DFT results

CdO in P3m1; PBEsol; volume: 16.1 Å³/atom; vs measured: CdO (Fm-3m): volume = 12.94 Å³/atom (diffraction)
Mg-Au-Cu-Ga compound MgAuCuGa in F-43m; HSE12s; volume: 15.8 Å³/atom
4H-ZnS, -1% [0001] uniaxial strain; PBEsol; volume: 19.1 Å³/atom; vs measured: unstrained ZnS (4-layer polytype, P63mc): volume = 19.81 Å³/atom (diffraction)
B2 VRu, (111) biaxial strain, ε = -1%; HISS; volume: 13.1 Å³/atom; vs measured: unstrained VRu (Pm-3m): volume = 13.50 Å³/atom (diffraction)